According to RPBE, rhombohedral LN (R3c) has an isotropic shear modulus of 41.9 GPa, an isotropic Young's modulus of 109 GPa, an isotropic Poisson's ratio of 0.295, an elastic constant C11 of 161 GPa, an elastic constant C12 of 51.4 GPa and an elastic constant C13 of 45.4 GPa. Experimentally, it has a shear modulus of 68 GPa, a Young's modulus of 170 GPa, a Poisson's ratio of 0.25, a C11 of 203 GPa (trigonal, 298 K), a C12 of 53 GPa (trigonal, single crystal, 298 K) and a C13 of 74.9 GPa (single crystal, congruent composition). According to BEEF-vdW, triclinic Al₄B₁₄Ba₆O₃₃ (P1̄) has a volume of 13 Å³/atom. As measured, Al4B14Ba6O33 (P-1) has a volume of 12.44 Å³/atom (290 K, diffraction). At the MS2 level, rock-salt uranium(II) oxide shows a spin moment of U of 1.56 μB. At the GGA-PBE level, hexagonal Co₃Nb (P6₃mc) shows a net magnetic moment of 0.6 μB/atom. In the lab, Co3Nb (C15, Fd-3m) shows a saturation moment per atom of 0.128 μB. At the B3LYP level, C15 Zn₂Zr shows a volume of 17 Å³/atom. In the lab, it shows a volume of 16.86 Å³/atom (diffraction). According to OFR2, C15 Co₂Ta has a net magnetic moment of 0.2 μB/atom. According to PBE+D3, cubic Laves phase Cr₂Nb has a lattice constant a of 6.878 Å. When Cr2Nb (Fd-3m) is measured, a = 6.99 Å. At the r2SCAN0 level, orthorhombic CdEuGeS₄ (Ama2) (at the r2SCAN geometry) shows a theoretical band gap of 3.1 eV. When it is measured, the band gap is 2.5 eV (orthorhombic). At the vdW-DF2 level, CsCl-type caesium bromide shows a bulk modulus of 15 GPa. Experiment gives it a bulk modulus of 16 GPa (cubic, 293 K, polycrystal average from single-crystal data). According to vdW-DF-cx, B2 HoRh has a lattice constant a of 3.361 Å. Experimentally, it has a = 3.388 Å. According to HSE06, BaHgSe2 (Pmc21) has a theoretical band gap of 1.6 eV. Experimentally, it has a band gap of 1.56 eV (optical diffuse reflectance spectroscopy). According to MS2, tetragonal vanadyl molybdate (P4/n) has a spin moment of V of 0.63 μB. In experiments on VMoO5 (P4/n), the ordered moment is 0.41 μB (for V, 2 K, neutron powder diffraction). According to rVV10, HoAu3 (Pmmn) has a volume of 21 Å³/atom. In experiments on HoAu3 (Pmmn), the volume is 19.13 Å³/atom (diffraction). At the vdW-DF3-opt2 level, C14 Cr₂Ti shows a formation energy of -0.1 eV/atom. According to HSEsol, YAlO3 (Pnma) has a volume of 10 Å³/atom. In experiments on YAlO3 (P63/mmc), the volume is 12.34 Å³/atom (diffraction). According to vdW-DF-cx, monoclinic zirconium trisulphide (P2₁/m) has a volume of 20 Å³/atom.